Calculated properties

formula, symmetry, system, expt., method, remark, result
Ga3InPd8Sr4, #42, -, -, DFT (PBEsol), -, mean atomic volume 21.8 Å³/atom
Cu2O2Sr, #141, -, "a = 5.48, c = 9.82 Å", HSE06 hybrid DFT, -, a 5.499 angstrom; unit cell dimension c 9.790 angstrom
AgLa6Mg5, #65, -, -, PET-OMAD-S (machine-learned potential), doubtful: it relaxed to a cell whose proportions differ from the given one's by over 8%, lowest Γ-point phonon frequency excluding acoustic modes (imaginary reported as negative) -38.82 cm⁻¹
GeSe3Sn, #14, "neutral Sn interstitial, supercell of 40 atoms", -, r2SCAN+rVV10, -, largest displacement of a host atom 0.775 angstrom
Li2SiZn, #164, "substitutional Ga on the Zn site, 1 of 18 replaced", -, HSE06 hybrid DFT, doubtful, substitution energy E_sub 0.06 eV
Ag2LaLiP2, -, "(10-10) slab, approximately 15 Å thick, indexed in the ordered unit cell, with In on the outermost Ag sites", -, AM05, -, calculated band gap E_g 0.00 eV
NaLi2Ca6N3Te3, C2/m, -, -, DFT (PBEsol), doubtful: it relaxed to a cell whose proportions differ from the given one's by over 8%, mean atomic volume 20.3 Å³/atom
CFNSSn, #62, "neutral missing S atom, 40-atom cell, μ_i = μ_i(pure element)", -, PET-OMat-S (machine-learned potential), doubtful: it includes the strain energy of another functional's geometry, energy of formation 1.20 eV
ilmenite-type NiO3Ti, -, -, "saturation moment per atom = 0.446 μB (in a saturating field, 1.5 K, pulsed-field magnetisation)", AM05+U, -, magnetization M 0.40 μ_B/atom
Ag5In3, #38, -, -, HSE03, -, mean atomic volume 19.6 Å³/atom
MgCN2, -, "(11-20) film, about 8 Å thick", -, DFT (PBEsol), -, calculated band gap E_g 3.47 eV
ZnV2O4, R3m, "neutral Zn vacancy (4-fold site), 28-atom cell", -, r2SCAN meta-GGA, -, total magnetic moment per cell 14 μ_B; largest atomic spin magnetic moment 1.614 μ_B
HfNi2Si8Ti, #1, "neutral missing Si atom (site 7 of 8), 36-atom cell, μ_i = μ_i(pure element)", -, r2SCAN meta-GGA, -, energy of formation 1.27 eV
Ti4Zr2C5, C2/m, "Nb substituting for Zr, 1 in 6", -, HSE06 hybrid DFT, -, DOS within ~0.4 eV of E_F 0.365 states/eV per atom
Co6Si6Ti, #162, "substitutional Ga on the Si site (site 1 of 3), 1 of 18 replaced", -, r2SCAN meta-GGA, -, DOS within ~0.4 eV of E_F 0.526 states/eV per atom; spin polarisation in the vicinity of the Fermi level -1.04 %; largest atomic spin magnetic moment 0.579 μ_B
Cu2Mg3P4Zn2, #164, "substitutional Au on the Zn site, 1 of 8 replaced", -, DFT (PBEsol), -, substitution energy E_sub 0.31 eV